First-principles data

## Al₄HfZrO₁₀ in Amm2
DFT-PBEsol results
hole mass (harmonic mean over directions): 1.094 m_e

## FeGa₂F₉ in P-3m1
DFT-PBE results
net magnetic moment: 0.42 μB/atom

## ZrMo2O8 in P-3m1, sheet, 2 layers
PBE+D3(BJ) results
ionization energy: 8.82 eV

## BiSb3Se2Te4 in Cm, (010) surface, 4.2 Å film
DFT (LDA) results
theoretical band gap: 1.48 eV

## rock-salt LiH
PET-MAD-S 1.6+D3(BJ) (machine-learned potential) results
volume: 7.6 Å³/atom
expt.: volume = 8.45 Å³/atom (diffraction)

## InTeI in P2₁/c, 2D form, thickness of 2 layers
revPBE+D3(BJ) results
hole mass (harmonic mean over directions): 1.009 m_e

## TiPN3 in Amm2
DFT-PBEsol results
lattice constant a: 2.821 Å
lattice constant b: 5.328 Å
lattice constant c: 8.508 Å

## Hf₃C₂N(001) surface in Immm, thickness t = 19.4 Å
DFT-PBEsol results
surface energy: 4.25 J/m2

## double perovskite Cs₂NaLaCl₆
DFT-PBEsol results
theoretical widest gap near the Fermi level: 4.995 eV
theoretical gap between filled and empty levels: 4.995 eV

## ordered Zr₀.₅Ti₀.₅Si₂ in Amm2, Hf_Ti, sublattice concentration 1/5
DFT-PBE results
remark: doubtful: it includes the strain energy of another functional's geometry
substitution energy: 0.05 eV

## NaNbO₃ in R3c
DFT-PBEsol results
lattice constant a: 5.496 Å
lattice constant c: 13.71 Å
density: 4.551 g/cm³
mean distance to the nearest neighbour: 1.999 Å
shortest distance between two atoms: 1.894 Å
expt.: a = 5.481, c = 13.685 Å (12 K, neutron powder diffraction); NaNbO3 (lueshite, Pbcm): density = 4.44 g/cm³

## BiRuO₃ in R3c
DFT-HSE06 results
theoretical band gap: 0.00 eV